Computed values

SrLaIr2P2 [P-3m1, #164]; SCAN (remark: doubtful: it includes the strain energy of another functional's geometry); ΔEf -1.1 eV/atom
Sn2Ge4SeTe5 [P3m1, #156]; r2SCAN; lowest q = 0 optical phonon frequency ν_opt (minus sign if imaginary) 26.38 cm^-1
hafnon (HfSiO4); HSE06; lowest q = 0 optical phonon frequency ν_opt (minus sign if imaginary) 151.0 cm^-1
LaOs2B2 [Fddd, #70]; PBEsol; DOS within ~0.2 eV of EF 0.384 states/eV per atom
AlY2Sc [P4/mmm, #123]; PET-MAD-S 1.6 (machine-learned potential) (remark: doubtful: it relaxed to a cell whose proportions differ from the given one's by over 8%); volume per atom 27 Å^3/atom
Si3GeTe4I4 [P1, #1]; rVV10 (remark: doubtful: it relaxed to a cell whose proportions differ from the given one's by over 8%); computed E_gap 0.3 eV
Ti2TaMoNb2C6 [C2]; PET-OMat-S (machine-learned potential); Debye temperature ΘD from the average sound velocity 700.6 K
Fe2Ni3Ag [P4/mmm]; PBEsol; ΔEf 0.1 eV/atom
SrCaYAgSe4 [P2/m, #10]; r2SCAN; lattice constant a 7.208 Å; lattice parameter b 4.209 Å; length of lattice vector c 7.360 Å; density 5.048 g/cm3; mean nearest-neighbor separation 2.916 Å; cell angle beta (conventional cell) 109.4 degrees
rutile SnO2, uniaxial [110] strain of +0.8%; rigid-ion Morse (force field); volume per atom 12 Å^3/atom; vs experiment: unstrained SnO2 (P42/mnm): volume 11.91 Å³/atom (diffraction)
SrPt3Sn2 [P6/mmm, #191]; r2SCAN; DOS within ~0.2 eV of EF 0.647 states/eV per atom
KRbTl2O2 [Cm], -0.8% biaxial strain in the (010) plane; PBEsol; lowest q = 0 optical phonon frequency ν_opt (minus sign if imaginary) 50.43 cm^-1; mean high-frequency relative permittivity 5.147; static refractive index n(0) averaged over directions 2.269
Cs4CdHgBr2 [Amm2, #38]; optB88-vdW; ΔEf -1.1 eV/atom
AgZn2AlSO3 [Cm, #8]; r²SCAN+D4; mean high-frequency relative permittivity 4.758; static refractive index n(0) averaged over directions 2.181
PdPtAuCu2 [Cm, #8]; r2SCAN (remark: without LO-TO splitting); ω_max(Γ) 204 cm^-1
Ti2Bi [I4/mmm]; rMS-RPBEl; volume per atom 20 Å^3/atom